DFT results

MACE-MPA-0 (machine-learned potential) run on Y2TeO6 [No. 121] finished: ΔHf = -2.5 eV/atom
WC run on PtCo3Fe2 [No. 164] (remark: doubtful: it includes the strain energy of another functional's geometry) finished: ΔHf = 0.0 eV/atom
DFT (LDA) run on CrN [No. 187] (remark: doubtful: it includes the strain energy of another functional's geometry) finished: ΔHf = -1.0 eV/atom; vs experimental value: CrN (Fm-3m): formation enthalpy -117 kJ/mol (298 K)
DFT (PBEsol) run on AlMg2 [No. 62] finished: ΔHf = 0.0 eV/atom
DFT (PBEsol) run on CeNF [No. 166] finished: ΔHf = -2.6 eV/atom
DFT (PBEsol) run on cubic MoBaO3 finished: ΔHf = -2.5 eV/atom; vs experimental value: formation enthalpy -289 kcal/mol, or -2.506 eV/atom (298 K)
hybrid DFT (HSE06) run on InSbSTe2 [Cm] (remark: doubtful: it includes the strain energy of another functional's geometry) finished: ΔHf = 0.1 eV/atom
SCAN run on NiRuHfSi2 [No. 66] (remark: doubtful: it includes the strain energy of another functional's geometry) finished: ΔHf = -0.8 eV/atom
DFT (PBEsol) run on Co4VHf3 [No. 123] finished: ΔHf = -0.3 eV/atom
N12 run on Zn2AgZr [No. 225] finished: ΔHf = -0.2 eV/atom
DFT (r2SCAN) run on MnTl2FCl3 [No. 71] (remark: not the ground state) finished: ΔHf = -1.7 eV/atom
DFT (r2SCAN) run on SnIn2C [No. 194] finished: ΔHf = 0.6 eV/atom
DFT (r2SCAN) run on BiBa4Te2I [No. 139] finished: ΔHf = -1.9 eV/atom
MS1 run on ZrGeSeTe3 [No. 36] (remark: doubtful: it includes the strain energy of another functional's geometry) finished: ΔHf = -0.6 eV/atom
optB88-vdW run on ZnTiGa2 [P4/mmm] finished: ΔHf = -0.4 eV/atom
DFT (r2SCAN) run on CoTi4 [No. 72] finished: ΔHf = -0.1 eV/atom
WC run on Ag2GeS3 [No. 1] (remark: doubtful: it includes the strain energy of another functional's geometry) finished: ΔHf = -0.1 eV/atom; vs experimental value: Ag2GeS3 (Cmc21): formation enthalpy -198 kJ/mol, or -0.342 eV/atom (298 K, EMF)
rVV10 run on ScRh2Ga4 [R-3m] (remark: doubtful: it includes the strain energy of another functional's geometry) finished: ΔHf = -0.6 eV/atom
DFT (r2SCAN) run on ZnPtSr2 [No. 160] finished: ΔHf = -0.7 eV/atom
DFT (LDA) run on SiBi4Te7 [No. 164] (remark: doubtful: it includes the strain energy of another functional's geometry) finished: ΔHf = -0.1 eV/atom
PET-OMat-S (machine-learned potential) run on PtMn2Cr [No. 225] finished: ΔHf = -0.1 eV/atom
TM run on orthorhombic AlAgO2 (remark: doubtful: it includes the strain energy of another functional's geometry) finished: ΔHf = -1.9 eV/atom
DFT (PBEsol) run on PdNi3Au3In5 [P3m1] finished: ΔHf = -0.1 eV/atom
DFT (r2SCAN) run on InNi3 [No. 139] finished: ΔHf = 0.0 eV/atom; vs experimental value: InNi3 (P63/mmc): formation enthalpy -47.1 kJ/mol (at 298 K)
DFT (r2SCAN) run on VSi2C3 [Cmc21] finished: ΔHf = -0.1 eV/atom
DFT (r2SCAN) run on YPt2Al [P63/mmc] finished: ΔHf = -1.3 eV/atom
PET-OMAD-S (machine-learned potential) run on HgPb3S4 [No. 123] finished: ΔHf = -0.4 eV/atom
DFT (r2SCAN) run on AlGaS2Se [Cmc21] (remark: doubtful: it includes the strain energy of another functional's geometry) finished: ΔHf = -1.0 eV/atom
DFT (PBEsol) run on Sn4PdPt [No. 123] finished: ΔHf = -0.5 eV/atom
MS0 run on FeTlCl6 [No. 148] finished: ΔHf = -0.7 eV/atom
r²SCAN-L run on B19 PtNb finished: ΔHf = -0.6 eV/atom
N12 run on Ga8PtCo [No. 65] (remark: doubtful: it includes the strain energy of another functional's geometry) finished: ΔHf = -0.2 eV/atom